r2SCAN+D3(BJ)-ATM run on TiCu2Al [Fm-3m] finished: cell volume per atom = 13.2 Å3/atom; vs measured: volume = 13.66 Å³/atom (diffraction)
DFT (PBEsol) run on ZrCoGe [P4/nmm] finished: cell volume per atom = 15.3 Å3/atom
MACE-MPA-0 (machine-learned potential) run on YNiRh [P-6m2] finished: cell volume per atom = 18.8 Å3/atom
r2SCAN+rVV10 run on β-Sn [I4_1/amd], -1% biaxial strain parallel to (110) finished: cell volume per atom = 26.7 Å3/atom; vs measured: unstrained Sn (I41/amd): volume = 27.06 Å³/atom (298 K, diffraction)